Calculated properties

HSE06 hybrid DFT predicts that VAl (space group No. 63) has a computed band gap of 0.00 eV.

DFT-LDA predicts that ZnAl₂SeTe₃ (space group No. 1) (remark: doubtful) has a hole mass (harmonic mean over directions) of 0.324 m_e.

DD-r2SCANH gives PdO₂ (space group No. 164) a computed band gap of 1.88 eV.

sX-LDA gives LaSi₂NbO₈ (space group No. 119) a computed band gap of 3.64 eV.

DFT (PBEsol) predicts that RbK₅P₂ (space group No. 156) ((0001) in-plane biaxial strain of +0.75%) (remark: without LO-TO splitting) has a top optical phonon of 170 cm-1.

mBEEF predicts that SrCuH₃ (space group No. 36) (under 2.5 GPa pressure) has a volume of 12.0 Å³/atom.

HSE06 hybrid DFT gives Ti₂C (space group No. 162) (remark: doubtful: it includes the strain energy of another functional's geometry) an energy of formation of -0.70 eV/atom.

r2SCAN+D3(BJ) gives BeSnPAs (space group No. 24) a computed smallest direct gap of 1.201 eV.

r2SCAN meta-GGA predicts that TiZn₃ (space group No. 123) has a density of states within about 0.2 eV of the Fermi level of 0.513 states/eV per atom, a Drude plasma energy (mean over directions) of 5.651 eV, a Drude plasma energy (in the basal plane) of 5.803 eV, a Drude plasma energy (along c) of 5.334 eV, a resistivity times mean free path, ρλ (mean over directions) of 9.736 10⁻¹⁶ Ω m² and a resistivity times mean free path, ρλ (in the basal plane) of 8.968 10⁻¹⁶ Ω m².

HSE06+D3(BJ) gives InGaS₃ (space group No. 36) (ε_[100] = -1%, uniaxial) a volume of 21.4 Å³/atom.

PET-OMAD-S (machine-learned potential) predicts that Ba₂CaSe₃ (space group No. 164) has a volume of 31.7 Å³/atom.

HISS predicts that NiAsSe (space group No. 31) has a density of states within about 0.2 eV of the Fermi level of 0.413 states/eV per atom.

r2SCAN meta-GGA gives SrThBr₆ (space group No. 148) ((0001) in-plane biaxial strain of +1%) an energy relative to the unstrained cell of 0.382 meV/atom and a mean in-plane stress, positive in tension of 0.155 GPa.

OFR2 gives LiRh₂Al (space group No. 225) (lattice fixed to that of MnRh₂Al) a computed band gap of 0.00 eV.

HSE06+D3(BJ) gives 3R-TaS2 (space group R3m) a volume of 18.2 Å³/atom. Experimentally, TaS2 (Fmm2) has a volume of 35.06 Å³/atom (diffraction).

HSE06 hybrid DFT gives Sc₂O₂Se (space group No. 164) a mean electron mass of 0.70 m_e.